First-principles data

compound, space group, case, experiment, theory, remark, volume per atom [A^3/atom]
Ta5VC4, P-3m1, -, -, GGA-PBEsol, -, 13
NaBiF2I2, P4mm, -, -, SevenNet-l3i5 (machine-learned potential), doubtful: it relaxed to a cell whose proportions differ from the given one's by over 8%, 28
La3YO6, Pm, -, -, SevenNet-0 (machine-learned potential), -, 16
In2AlGaN4, P3m1, -, -, GGA-PBEsol, -, 13
InGaAlP3, Imm2, -, -, GGA-PBEsol, -, 22
monoclinic Li2ZrO3, C2/c, -, -, GGA-PBE, -, 10
InAlBN3, P3m1, -, -, MACE-MPA-0 (machine-learned potential), -, 11
AgNbO3, Fd-3m, -, "AgNbO3 (Pbcm): volume 12.15 Å³/atom (292 K, diffraction)", GGA-PBEsol, -, 14
Mo3NbS8, P-6m2, -, -, PBE+D3(BJ), -, 18
B2NP, P-6m2, -, -, LDA, -, 12
Co2AgPd, P-6m2, -1.6% [1-100] uniaxial strain, -, MACE-MPA-0 (machine-learned potential), -, 14
ordered Cd0.5Zn0.5Te, R3m, -, -, PBEsol+U, -, 31
CsYAl8, C2/m, -, -, PET-OMAD-S (machine-learned potential), -, 22
LaBiFe2O6, R3, without spin polarization, -, GGA-PBEsol, -, 11
ordered In0.5Al0.5Sb, P3m1, -, -, LDA, -, 31
TaSe2, P63/mmc, -, volume 21.58 Å³/atom (diffraction), PBE+D3(BJ), -, 21
zinc-blende aluminum phosphide, -, -, -, GGA-PBEsol, -, 20
manganese telluride (MnTe), Fm-3m, -, "MnTe (P63/mmc): volume 25.70 Å³/atom (300 K, diffraction)", GGA-PBEsol, not the ground state, 22
HfZrGe2O8, P422, -2.4% biaxial strain in the (001) plane, -, GGA-PBEsol, -, 10
CrIr3, Pm-3m, -, -, LDA, -, 13
iron digermanide (FeGe2), Fmmm, under an applied pressure of 10 GPa, -, GGA-PBEsol, -, 13
germania (GeO2), C2/c, -, GeO2 (P42/mnm): volume 9.22 Å³/atom (diffraction), GGA-PBE, -, 17
Ti2TaNbCo8, R3m, under an applied pressure of 5 GPa, -, GGA-PBE, -, 12
KCuH3, Pm-3m, -, -, r²SCAN, -, 10